Calculated properties

In experiments on CdSiO3 (P21/c), the formation enthalpy is -1189 kJ/mol (monoclinic, 298 K). With SCAN, we obtain for monoclinic CdSiO3 a ΔEf of -2.37 eV atom⁻¹. Experimentally, ZnCo2O4 (Fd-3m) has an optical gap of 2.26 eV (film, optical transmission). With PBE0, we obtain for spinel ZnCo2O4 a computed energy band gap of 4.80 eV.